Calculations on CaMg5Se6 (#12) (P = 4 GPa) with r²SCAN (remark: without LO-TO splitting) yield a maximum zone-center phonon frequency (no LO-TO splitting) of 336 cm^-1. With LDA, we obtain for CdGe2O5 (#15) (remark: doubtful: it includes the strain energy of another functional's geometry) a ΔEf of -1.8 eV/atom. With HSE06, we obtain for Cs5K3S2Se2 (#8) (remark: doubtful: it includes the strain energy of another functional's geometry) an energy relative to the composition-weighted average of Cs4SSe and K4SSe in their R-3m forms of 27.09 meV atom⁻¹. With PBEsol, we obtain for tetragonal SrC2 (I4/mmm) (+0.5% biaxial strain in the (100) plane) a lowest optical phonon frequency at Γ (imaginary shown as negative) of 194.2 cm^-1. With PBEsol, we obtain for CsRbPb2STe2 (#8) an average volume per atom of 42 Å³/atom. As measured, Ti (P63/mmc) has a volume of 17.66 Å³/atom (diffraction). Calculations on α-titanium (#194) with PET-OMAD-S (machine-learned potential) yield an average volume per atom of 17 Å³/atom. Calculations on In3Pt2 (#12) with PBEsol yield an electronic density of states near the Fermi level (within about 0.4 eV) of 0.245 states/eV per atom and a highest phonon frequency at q = 0 for the cell used in the calculation of 188.8 cm^-1. With PBEsol, we obtain for Co2PtNiSi2 (#115) a cell length a of 3.780 Å, a c of 5.342 Å, a density of 9.310 g/cm3, an average nearest-neighbor distance of 2.301 Å and a Si–neighbour distance averaged over the 8 closest atoms of 2.315 Å.